How well do first-principles methods describe half-Heusler TiIrSb (F-43m)?

Band gap. Calculations give 1.11 eV with SCAN, 1.08 eV with r2SCAN meta-GGA, 1.34 eV with GW (G₀W₀@r2SCAN), 0.80 eV with DFT-LDA, 1.04 eV with AK13, 0.86 eV with optB88-vdW, 0.83 eV with DFT (PBEsol), 1.70 eV with HSE06 hybrid DFT, 1.13 eV with mBJ, 0.85 eV with vdW-DF-cx, 0.97 eV with v2-sregTM, 1.25 eV with GW (G₀W₀@PBE), 1.05 eV with rSCAN and 1.57 eV with DD-RSH-CAM. Experiment gives 2.4 eV (optical gap, diffuse reflectance).

Direct gap. Calculations give 2.25 eV with evGW0 from r2SCAN, 1.70 eV with AM05, 2.56 eV with HSE06 hybrid DFT, 1.95 eV with r2SCAN meta-GGA, 1.98 eV with MGGAC, 2.41 eV with DD-RSH-CAM, 2.24 eV with GW (G₀W₀@PBE), 1.71 eV with optB86b-vdW, 1.86 eV with AK13, 1.68 eV with optB88-vdW, 2.46 eV with DSH, 1.73 eV with DFT (PBEsol), 1.70 eV with DFT-LDA and 1.88 eV with mBJ. Measurements give 2.4 eV (smallest direct gap, powder, diffuse reflectance).